Au3RbS2 (C2/m) (-0.75% uniaxial strain along [010]) was studied in r²SCAN, where its volume equals 27.9 Å³/atom. MoRe2O9 (Cmmm) was studied in PW91, where its volume equals 14.9 Å³/atom. TaWMo (Amm2) was studied in MACE-MPA-0 (machine-learned potential), where its volume equals 16.6 Å³/atom. CoRuMoNb (Pmmm) was studied in PET-OMat-S (machine-learned potential), where its energy of formation equals 0.00 eV/atom. Nb2Mo2Se5Te3 (Pm) was studied in PBE+D3(BJ), where its volume equals 22.1 Å³/atom. 2H-SnS2 (P-3m1) (-0.8% biaxial strain in the (0001) plane) was studied in PBE+D3(BJ), where its energy relative to the unstrained cell equals 1.399 meV/atom and its mean in-plane stress, positive in tension equals -1.212 GPa. In2PN (P3m1) was studied in PBE, where its volume equals 21.0 Å³/atom. Within PBE, Co3Fe (Pmm2) (-3% biaxial strain in the (010) plane) is found to have a calculated band gap of 0.00 eV. InBr (Cmcm) (at 3 GPa) was studied in PET-MAD-S 1.6 (machine-learned potential), where its volume equals 28.5 Å³/atom. Experiment gives InBr (Cmcm) at ambient pressure a volume of 32.67 Å³/atom (diffraction). Zn2Cd2S3Se (Pmm2) was studied in PBE+D3, where its calculated band gap equals 1.29 eV. Within Stillinger-Weber (force field), Cd4HgS5 (P3m1) is found to have an elastic constant C44 of 34.49 GPa. Within BLYP, WO3 (P-42_1m) (+1.2% biaxial strain in the (001) plane) is found to have a calculated smallest direct gap of 1.452 eV. Experimentally, unstrained WO3 (P21/c) has a smallest direct gap of 3.5 eV (direct optical gap, photoelectrochemical). Within PBEsol, Pd4SiGe3 (Pm) (at 20 GPa) is found to have a volume of 14.0 Å³/atom. Within PBE, TaNbNi6 (Pmm2) (+1.5% biaxial strain in the (100) plane, other dimensions held) is found to have a mean distance to the nearest neighbour of 2.575 Å, a shortest distance from Ta to its first shell of neighbours of 2.599 Å and a longest distance from Ta to its first shell of neighbours of 2.679 Å. Within vdW-DF, TiN is found to have a density of states within about 0.2 eV of the Fermi level of 0.419 states/eV per atom and a mean Fermi velocity of 7.036 10⁵ m/s. MoTiS2Se2 (Pm) was studied in LDA, where its density of states within about 0.2 eV of the Fermi level equals 0.616 states/eV per atom.